Calculated properties

| formula | symmetry | system | functional | remark | result | experiment |
|---|---|---|---|---|---|---|
| BrISn | P3m1 | - | DFT (LDA) | - | calculated Eg (direct) 1.610 eV | - |
| Fe2CoPd | Pmmm | -0.5% biaxial strain in the (010) plane | MACE-MPA-0 (machine-learned potential) | - | E_strain 0.257 meV atom⁻¹; average in-plane normal stress (+ tensile, − compressive) -0.632 GPa | - |
| HfPtSi | F-43m | - | DFT-PBEsol | - | calculated Eg (direct) 2.137 eV | - |
| CoSi (cobalt monosilicide) | P6_3/mmc | - | DFT-PBE | doubtful: it includes the strain energy of another functional's geometry | ΔHf -0.35 eV per atom | CoSi (FeSi type, P213): formation enthalpy -24 kcal/mol |
| Cd2SeTe | P3m1 | at 2 GPa | HSE06@PBE | - | calculated Eg (direct) 1.060 eV | - |
| MnNiF4 | Cmmm | - | DFT-PBEsol | - | min. optical phonon freq. at Γ (imag. as negative) 65.86 cm⁻¹ | - |
| Cd3Mg3S8Zn2 | C2/m | at 4.5 GPa | DFT-PBE | - | unit cell dimension a 24.22 Å; b 3.682 Å; cell parameter along the c axis 6.383 Å; density 4.671 g/cm³; ⟨dNN⟩ 2.572 Å; minimum distance from Zn to its nearest neighbors 2.520 Å | - |
| GeMg2S4Zn | P4mm | - | PET-OMAD-S (machine-learned potential) | without LO-TO splitting | highest optical phonon frequency at Γ 285 cm⁻¹ | - |
| AsCd2F | R-3m | at 10 GPa | DFT-PBE | - | DOS near EF (about ±0.2 eV) 0.051 states/eV per atom | - |
| Ca2MnO6Ti | P4/mmm | - | PET-OMat-S (machine-learned potential) | not the ground state | VRH shear modulus G 99.24 GPa; E_VRH 245.8 GPa; C11 298.7 GPa; C12 81.39 GPa; C13 83.36 GPa; C33 314.8 GPa | - |
| GeNV3 | Cmcm | - | rev-vdW-DF2 | - | DOS near EF (about ±0.2 eV) 0.772 states/eV per atom | - |
| TaNO | C2/m | -0.8% uniaxial strain along [100] | DFT-PBEsol | - | volume 13.4 Å^3/atom | unstrained TaNO (C2/m): volume 13.51 Å³/atom (diffraction) |
| SnZr2CGe2 | P3m1 | - | rev-vdW-DF2 | - | ΔHf 0.16 eV per atom | - |
| Fe5Ni2Pt3 | P4/mmm | -4.5% biaxial strain in the (100) plane | SevenNet-0 (machine-learned potential) | - | volume 12.5 Å^3/atom | - |
| Cu4Ni2Sc | Pnma | - | DFT-PBE | - | net spin moment 0.00 μB per atom | - |
| C5Si3Ti2 | P3m1 | at 8 GPa | DFT-PBEsol | - | calculated electronic band gap 1.15 eV | - |
| wurtzite cadmium(II) telluride | - | +1.6% biaxial strain in the (0001) plane | DFT-PBEsol | without LO-TO splitting | highest optical phonon frequency at Γ 144 cm⁻¹ | unstrained CdTe (F-43m): highest zone-centre phonon 141 cm⁻¹ (Raman scattering) |
| hexagonal close-packed yttrium | - | -1.2% biaxial strain in the (0001) plane | DFT-PBEsol | - | unit cell dimension a 3.550 Å; cell parameter along the c axis 5.632 Å; density 4.803 g/cm³; ⟨dNN⟩ 3.483 Å; minimum distance from Y to its nearest neighbors 3.483 Å; longest Y bond length in the first coordination shell 3.550 Å | unstrained Y (P63/mmc): density 4.47 g/cm³; unstrained Y (α, hcp, P63/mmc): a = 3.645, c = 5.731 Å (298 K) |
| Al2As3Ga | P3m1 | - | MS2 | - | volume 23.0 Å^3/atom | - |
| Al2Hf3N2Zr3 | Amm2 | +3.6% biaxial strain in the (100) plane | PET-OMat-S (machine-learned potential) | - | E_strain 31.38 meV atom⁻¹; average in-plane normal stress (+ tensile, − compressive) 7.450 GPa | - |
| ReSSe | P63mc | - | LDA (VWN) | - | calculated electronic band gap 0.00 eV | ReSSe (alloy, P-1): optical gap 1.39 eV (exciton peak in optical absorption) |
| AuO6Sr3V | R-3c | - | DFT-r2SCAN | - | net spin moment 0.00 μB per atom | - |
| AgCu5I6 | Pm | +1.5% uniaxial strain along [010] | DFT-r2SCAN | - | calculated electronic band gap 1.47 eV | - |
| TiCr3O6 | R3 | - | DFT (LDA) | - | net spin moment 0.20 μB per atom | - |